- Zn2GeO4 in Pmn21, #31: DFT (r2SCAN) volume 13.3 Å³/atom; vs observed: Zn2GeO4 (R-3): volume 13.41 Å³/atom (diffraction)